CeSeH (P63/mmc): theory against experiment

Lattice constant a: expt.: 4.064 Å | calculated: PBEsol 3.956 Å
Lattice constant c: expt.: 7.948 Å | calculated: PBEsol 7.748 Å